tetragonal BaMoO4 (+3% biaxial strain in the (001) plane) was studied in B3PW91, where its calculated smallest direct gap equals 5.963 eV. Experimentally, unstrained BaMoO4 (scheelite, I41/a) has an optical gap of 4.47 eV (powder, ball-milled 30 min at 850 rpm, crystallite size 27 nm, UV-Vis absorption).
Within evGW0@r²SCAN, Hf3SnO8 in #65 is found to have a calculated band gap of 3.76 eV.
Within PBEsol, Nb4Co4SiGe3 in #215 (on the lattice of V4Co4SiGe3) is found to have a hole mass (harmonic mean over directions) of 0.512 m_e.
Ba4AsS3 in #221 was studied in r2SCAN, where its density of states within about 0.2 eV of the Fermi level equals 0.523 states/eV per atom, its shear modulus (Hill average) equals 21.00 GPa, its Young's modulus (Hill average) equals 53.87 GPa, its elastic constant C11 equals 81.84 GPa, its elastic constant C12 equals 21.00 GPa and its elastic constant C44 equals 16.33 GPa.
Within PET-MAD-S 1.6 (machine-learned potential), CoB in #62 (-0.75% biaxial strain in the (100) plane) is found to have an energy relative to the unstrained cell of 1.462 meV/atom and a mean in-plane stress, positive in tension of -3.984 GPa.
Pt2CuZn in #65 was studied in LDA, where its density of states within about 0.2 eV of the Fermi level equals 0.403 states/eV per atom and its mean Fermi velocity equals 6.454 10⁵ m/s.
Within revTPSS, ZrNb3Ru in R3m is found to have a density of states within about 0.2 eV of the Fermi level of 0.918 states/eV per atom.
Within HSE06, In3GaV4O16 in #5 is found to have a calculated band gap of 3.12 eV.
ordered Sn1.5Ge1.5Cl8 in #1 (+4.5% uniaxial strain along [100], other dimensions held) was studied in LDA, where its hole mass (harmonic mean over directions) equals 1.287 m_e.
Within HSE06, Mn5CuGe2 in Amm2 (-3% uniaxial strain along [010], other dimensions held) is found to have a net moment of 2.38 μB per atom.
Within LAK, Cs5LiSbAs in #160 is found to have a hole mass (harmonic mean over directions) of 1.151 m_e.
Within PBEsol+D3(BJ), Ag2ZnSnSeTe3 in #8 is found to have an energy of formation of -0.10 eV per atom.
HfNb3O8 in R-3m (+2% biaxial strain in the (0001) plane) was studied in LDA, where its density of states within about 0.4 eV of the Fermi level equals 0.638 states/eV per atom.
CO2 in R-3c was studied in DD-RSH-CAM, where its calculated smallest direct gap equals 12.46 eV.
Cu3AuSn6 in #166 was studied in r2SCAN, where its lattice constant a equals 4.400 Å, its lattice constant c equals 38.45 Å, its density equals 8.498 g/cm³, its mean distance to the nearest neighbour equals 2.723 Å, its shortest distance from Au to its first shell of neighbours equals 2.645 Å and its longest distance from Au to its first shell of neighbours equals 2.886 Å.
Within r²SCAN-L, NbMo7 in #123 is found to have a density of states within about 0.2 eV of the Fermi level of 0.546 states/eV per atom.
Within LDA, Hf2OsPdP2 in #115 is found to have an energy of formation of -0.72 eV per atom.
MgGe3S2Se2 in R-3m was studied in LDA, where its calculated smallest direct gap equals 0.389 eV.
ordered ZnSe0.125Te0.875 in #25 was studied in LDA, where its mean electron mass equals 0.09 electron masses.
Within HSE06+D3, C8H8O2Te2 in #2 is found to have a calculated smallest direct gap of 1.284 eV.
Ag3AsO4 in #218 (at 2 GPa) was studied in r2SCAN, where its lattice constant a equals 6.100 Å, its density equals 6.766 g/cm³, its mean distance to the nearest neighbour equals 1.949 Å, its shortest distance from O to its first shell of neighbours equals 1.708 Å, its longest distance from O to its first shell of neighbours equals 1.708 Å and its change in volume equals -2.141 %. Experimentally, Ag3AsO4 (P-43n) at ambient pressure has a density of 6.657 g/cm³ (298 K). Experimentally, Ag3AsO4 (cubic (H2_1), P-43n) at ambient pressure has a = 6.12 Å.
La2Fe2O3S2 in #139 (no spin) was studied in PBEsol, where its lattice constant a equals 3.883 Å, its lattice constant c equals 16.85 Å, its density equals 6.557 g/cm³ and its mean distance to the nearest neighbour equals 2.215 Å. Measurements on La2Fe2O3S2 (I4/mmm) find a = 4.042, c = 17.929 Å (powder XRD).
Bi2SbTe3 in #164 (-1.5% uniaxial strain along [0001]) was studied in r²SCAN+D3(BJ), where its mean transverse strain equals 0.354 %.
Within r2SCAN, TiTaNiGa5 in #123 (on the lattice of TiTaNiAl5) is found to have a bulk modulus of 129 GPa.
HfIrFeB2 in #119 was studied in LDA, where its density of states within about 0.2 eV of the Fermi level equals 0.574 states/eV per atom.
PbSi4C4Sn in #8 was studied in r2SCAN, where its density of states within about 0.2 eV of the Fermi level equals 0.144 states/eV per atom.
AsSeBr in #156 was studied in r²SCAN+rVV10, where its volume equals 25.7 Å³ per atom.
Within r²SCAN+rVV10, Pb2CuO2Cl2 in I4/mmm is found to have a density of 7.696 g/cm³, a mean distance to the nearest neighbour of 2.421 Å, a lattice constant a of 3.965 Å, a lattice constant c of 15.94 Å and a mean distance from the Pb site to its 4 nearest neighbours of 2.620 Å.
Hf2MnIn in #123 was studied in r2SCAN, where its elastic constant C13 equals 113.3 GPa, its elastic constant C33 equals 143.4 GPa, its elastic constant C44 equals 71.77 GPa, its Poisson's ratio (Hill average) equals 0.306, its longitudinal speed of sound in a polycrystal equals 4.235 km/s and its transverse speed of sound in a polycrystal equals 2.237 km/s.
In4N2AsSb in P-4m2 (+1% uniaxial strain along [100]) was studied in HSE06, where its calculated band gap equals 0.00 eV.
Within LDA, AlGa3TeSeS2 in #1 (P1 order with 0% unlike pairs) (remark: doubtful: it includes the strain energy of another functional's geometry) is found to have an energy of formation of -0.57 eV per atom.
Within PBEsol, In2TeO6 in #64 is found to have a reflectance at 589 nm of 18.43 %, a refractive index at 589 nm of 2.470, an extinction coefficient at 589 nm of 0.270, a refractive index at 193 nm of 2.166 and an extinction coefficient at 193 nm of 0.614.